Q: What does HSE06@PBE give for AuRbC2N2 in R-3, #148 (+1.6% biaxial strain in the (0001) plane)?
A: The calculated smallest direct gap is 4.356 eV.

Task: estimate the HSE06@PBE result for AlB3N3As in Pmm2.
Answer: calculated smallest direct gap 1.776 eV

Task: estimate the DFT (PBEsol) result for MgInAlO4 in R3m (+1.5% uniaxial strain along [0001], other dimensions held).
Answer: calculated smallest direct gap 2.688 eV

Q: What does HSE06@PBE give for a 2D form of tin(II) oxide (SnO)?
A: The calculated smallest direct gap is 3.602 eV.

Task: estimate the AM05 result for GaY3N4 in R-3m, #166.
Answer: calculated smallest direct gap 1.289 eV

Task: estimate the HSE06@PBE result for AlIn2GaAs4 in P-42m (+1.6% uniaxial strain along [001]).
Answer: calculated smallest direct gap 0.897 eV

Q: What does DFT (PBE) give for NbTaK2O6 in Fm-3m, #225 (-2.4% biaxial strain in the (001) plane)?
A: The calculated smallest direct gap is 1.839 eV.

Q: What does PBE+rVV10L give for K2Ge2Se5 in P21/m, #11 (+6.75% shear strain between [001] and [010])?
A: The calculated smallest direct gap is 1.748 eV.

Q: What does GLLB-SC give for SnAl2SrO6 in R32, #155 (at 12 GPa)?
A: The calculated smallest direct gap is 2.559 eV.

When In2O3 (Ia-3) is measured, the band gap is 2.61 eV.
Q: What does PBE+D3(BJ) give for rhombohedral diindium trioxide?
A: The calculated smallest direct gap is 0.980 eV.

In the lab, MoWS2Se2 (alloy, P63/mmc) shows an optical gap of 1.74 eV (nanostructure, UV-Vis absorbance).
Q: What does HSE06@PBE give for MoWS2Se2 in P3m1, #156 (+1% biaxial strain in the (0001) plane)?
A: The calculated smallest direct gap is 2.011 eV.

Q: What does PBE0+D3(BJ) give for Al3YLa2O9 in P4/mmm, #123?
A: The calculated smallest direct gap is 5.760 eV.

Q: What does HSE06@PBE give for SnGeSi8C10 in Pm, #6?
A: The calculated smallest direct gap is 2.015 eV.

Q: What does HSE03 give for AlIn2As3 in P3m1, #156 (-3% uniaxial strain along [1-100])?
A: The calculated smallest direct gap is 0.773 eV.

Q: What does PBE+SOC give for RbCuTe in P4/nmm (+1% biaxial strain in the (001) plane, other dimensions held)?
A: The calculated smallest direct gap is 0.377 eV.

Task: estimate the mBJ result for Ti2LaLiO6 in I-42m, #121.
Answer: calculated smallest direct gap 3.017 eV